Computed values

Task: estimate the r²SCAN result for HfZr2Sb3 (space group Cmcm, No. 63) (remark: the magnetic order is undecided).
Answer: max. atomic moment 0.04 μB, μ0M 0.02 T, absolute value of the spin polarization at EF 16 % and E(lowest non-FM order) − E(FM) 0.0 meV per magnetic atom

Q: What does r²SCAN give for YAl (space group Cmcm, No. 63)?
A: The max. atomic moment is 0.15 μB, the μ0M is 0.09 T, the absolute value of the spin polarization at EF is 21 % and the E(lowest non-FM order) − E(FM) is 4 meV per magnetic atom.

Q: What does r²SCAN give for FeSn2 (space group I4/mcm, No. 140)?
A: The max. atomic moment is 2.50 μB, the μ0M is 0.00 T, the absolute value of the spin polarization at EF is 0.0 % and the E(lowest non-FM order) − E(FM) is -63 meV per magnetic atom.
In the lab, it shows an ordered moment of 1.6 μB (tetragonal, for Fe, neutron diffraction).

Q: What does r²SCAN give for Ba2FeIO6 (space group Fm-3m) (remark: the magnetic order is undecided)?
A: The max. atomic moment is 3.77 μB and the μ0M is 0.00 T.

Task: estimate the r²SCAN result for Lu5Y2Pd4Ag2 (space group I4/mmm, No. 139) (remark: the magnetic order is undecided).
Answer: max. atomic moment 0.22 μB, μ0M 0.04 T, absolute value of the spin polarization at EF 0.0 % and E(lowest non-FM order) − E(FM) -2 meV per magnetic atom

Q: What does r2SCAN+U give for NiCoOF3 (space group Cm, No. 8)?
A: The max. atomic moment is 2.82 μB, the μ0M is 0.00 T and the E(lowest non-FM order) − E(FM) is -64 meV per magnetic atom.

Task: estimate the r²SCAN result for CoRhAl2 (space group Fm-3m).
Answer: max. atomic moment 0.93 μB, μ0M 0.00 T, absolute value of the spin polarization at EF 0.0 % and E(lowest non-FM order) − E(FM) -67 meV per magnetic atom

Task: estimate the r²SCAN result for GdMn2B6 (space group Immm).
Answer: max. atomic moment 7.00 μB, μ0M 0.00 T, absolute value of the spin polarization at EF 0.0 % and E(lowest non-FM order) − E(FM) -120 meV per magnetic atom

Q: What does r²SCAN give for MgCoGa (space group P4/nmm) (remark: the magnetic order is undecided)?
A: The max. atomic moment is 0.63 μB, the μ0M is 0.00 T, the absolute value of the spin polarization at EF is 0.0 % and the E(lowest non-FM order) − E(FM) is -1.7 meV per magnetic atom.

Q: What does r2SCAN+rVV10 give for InCrS3 (space group R3c, No. 161)?
A: The max. atomic moment is 2.72 μB, the μ0M is 0.00 T and the E(lowest non-FM order) − E(FM) is -1 meV per magnetic atom.

Task: estimate the r2SCAN+rVV10 result for K4HfWP4 (space group I222, No. 23).
Answer: max. atomic moment 0.56 μB, μ0M 0.00 T and E(lowest non-FM order) − E(FM) -19.5 meV per magnetic atom

Task: estimate the r²SCAN result for YbCuSi (space group P6_3/mmc, No. 194) (remark: the magnetic order is undecided).
Answer: max. atomic moment 0.38 μB, μ0M 0.00 T, absolute value of the spin polarization at EF 0.0 % and E(lowest non-FM order) − E(FM) -2 meV per magnetic atom

Q: What does r²SCAN give for Li4FeAs2 (space group Pma2, No. 28)?
A: The max. atomic moment is 3.23 μB, the μ0M is 0.00 T and the E(lowest non-FM order) − E(FM) is -64 meV per magnetic atom.

Task: estimate the r2SCAN+rVV10 result for tetragonal PdF2.
Answer: max. atomic moment 1.33 μB, μ0M 0.00 T and E(lowest non-FM order) − E(FM) -123.9 meV per magnetic atom

Q: What does r2SCAN+D4 give for Li3Rh (space group P-3m1, No. 164)?
A: The max. atomic moment is 0.62 μB, the μ0M is 0.12 T, the absolute value of the spin polarization at EF is 25 % and the E(lowest non-FM order) − E(FM) is 11 meV per magnetic atom.

Task: estimate the r²SCAN result for Sr2Cu2CoO2Se2 (space group I4/mmm, No. 139).
Answer: max. atomic moment 2.39 μB and μ0M 0.00 T

Q: What does r²SCAN give for La3Ir4Ge4 (space group I-43m)?
A: The max. atomic moment is 0.09 μB, the μ0M is 0.05 T, the absolute value of the spin polarization at EF is 72 % and the E(lowest non-FM order) − E(FM) is 4 meV per magnetic atom.

Task: estimate the r²SCAN result for antiperovskite Ca3GeN (remark: the magnetic order is undecided).
Answer: max. atomic moment 0.30 μB, μ0M 0.06 T, absolute value of the spin polarization at EF 44 % and E(lowest non-FM order) − E(FM) 2 meV per magnetic atom

Q: What does r²SCAN give for IrS2 (space group Pa-3) (remark: the magnetic order is undecided)?
A: The max. atomic moment is 0.19 μB, the μ0M is 0.17 T, the absolute value of the spin polarization at EF is 23 % and the E(lowest non-FM order) − E(FM) is 0.0 meV per magnetic atom.

Q: What does r²SCAN give for Th2CoOsSi2 (space group Imm2, No. 44)?
A: The max. atomic moment is 0.82 μB, the μ0M is 0.08 T, the absolute value of the spin polarization at EF is 28 % and the E(lowest non-FM order) − E(FM) is 19.5 meV per magnetic atom.

Q: What does r²SCAN give for NaZnFe2O4 (space group R-3m, No. 166) (remark: the magnetic order is undecided)?
A: The max. atomic moment is 3.56 μB, the μ0M is 0.00 T and the absolute value of the spin polarization at EF is 0.0 %.

Task: estimate the r2SCAN+rVV10 result for 2H-TaS2 (space group P6_3/mmc, No. 194) (remark: the magnetic order is undecided).
Answer: max. atomic moment 0.30 μB and absolute value of the spin polarization at EF 52 %

Q: What does r²SCAN give for KTcO3 (space group Pm-3m, No. 221)?
A: The max. atomic moment is 0.57 μB, the μ0M is 0.00 T, the absolute value of the spin polarization at EF is 0.0 % and the E(lowest non-FM order) − E(FM) is -27 meV per magnetic atom.

Q: What does r²SCAN give for Li3Ca4RhN4 (space group Cmmm, No. 65)?
A: The max. atomic moment is 0.84 μB, the μ0M is 0.00 T and the E(lowest non-FM order) − E(FM) is -40 meV per magnetic atom.

Task: estimate the r²SCAN result for Mn3RhN antiperovskite.
Answer: max. atomic moment 3.17 μB, μ0M 0.00 T, absolute value of the spin polarization at EF 0.0 % and E(lowest non-FM order) − E(FM) -193 meV per magnetic atom

Q: What does r²SCAN give for Li2MgNi3N3 (space group P-62m, No. 189)?
A: The max. atomic moment is 0.55 μB, the μ0M is 0.00 T, the absolute value of the spin polarization at EF is 0.0 % and the E(lowest non-FM order) − E(FM) is -24 meV per magnetic atom.

Task: estimate the r2SCAN+rVV10 result for LaCoH5 (space group Immm, No. 71).
Answer: max. atomic moment 0.63 μB, μ0M 0.00 T and E(lowest non-FM order) − E(FM) -132 meV per magnetic atom

Task: estimate the r²SCAN result for RaPt2O4 (space group P-1, No. 2) (remark: the magnetic order is undecided).
Answer: max. atomic moment 0.24 μB, μ0M 0.03 T, absolute value of the spin polarization at EF 43 % and E(lowest non-FM order) − E(FM) 10 meV per magnetic atom

Q: What does r2SCAN+U give for InCrO3 (space group R3c, No. 161)?
A: The max. atomic moment is 2.46 μB, the μ0M is 0.63 T and the E(lowest non-FM order) − E(FM) is 0.5 meV per magnetic atom.
In the lab, InCrO3 (Pnma) shows an ordered moment of 2.5 μB (for Cr, 1.5 K, neutron powder diffraction).

Q: What does r²SCAN give for Ba2CoS3 (space group Pnma)?
A: The max. atomic moment is 2.28 μB, the μ0M is 0.00 T and the E(lowest non-FM order) − E(FM) is -38 meV per magnetic atom.

Q: What does r²SCAN give for Rb2Nb3Sn5I (space group P-6m2, No. 187)?
A: The max. atomic moment is 0.12 μB, the μ0M is 0.02 T, the absolute value of the spin polarization at EF is 1 % and the E(lowest non-FM order) − E(FM) is 4.2 meV per magnetic atom.

Task: estimate the r²SCAN result for Rb2MnF6 (space group Fm-3m, No. 225).
Answer: max. atomic moment 2.44 μB, μ0M 0.23 T and E(lowest non-FM order) − E(FM) 0.0 meV per magnetic atom